The (0 0 1) facet of cubic Na3SbSe4 (18.5 Å film) was studied in revPBE+D3(BJ), where its calculated minimum vertical band gap equals 1.075 eV. Within HSE06@PBE, the (0 0 1) facet of rock-salt ZnO [No. 225] (4.3 Å film) is found to have a calculated minimum vertical band gap of 3.788 eV. Experiment gives bulk ZnO (P63mc) a band gap of 3.4 eV (0 K). Within PBE+D3(BJ), an atomically thin sheet of alpha-MgCl2 [No. 166] (1 layer) is found to have a calculated minimum vertical band gap of 6.093 eV. When bulk MgCl2 (R-3m) is measured, the band gap is 9.2 eV. The (1 0 0) facet of In3As2Sb [No. 44] (4.5 Å film) was studied in PBE, where its calculated minimum vertical band gap equals 1.530 eV. The (0001) facet of beta-Sn3N4 [No. 176] (8.6 Å film) was studied in RPBE (remark: doubtful: the gap is so narrow that the bands may be crossed or inverted), where its calculated minimum vertical band gap equals 0.103 eV. In experiments on bulk Sn3N4 (γ, spinel, Fd-3m), the band gap is 1.6 eV (direct, approximate). The (1 0 0) facet of ordered Zr0.5Ti0.5O2 [No. 119] (5.8 Å film) was studied in HSE06, where its calculated minimum vertical band gap equals 4.455 eV. In the lab, bulk Zr0.5Ti0.5O2 (alloy, Pbcn) shows a band gap of 3.65 eV (diffuse reflectance at room temperature). A sheet of BiTeI [P3m1] (3 layers) was studied in HSEsol, where its calculated minimum vertical band gap equals 1.372 eV. Experimentally, bulk BiTeI (P-3m1) has a band gap of 0.38 eV. Within PBE+D3(BJ), the (110) surface of In2PAs [I-42d] (8.5 Å film) is found to have a calculated minimum vertical band gap of 1.245 eV.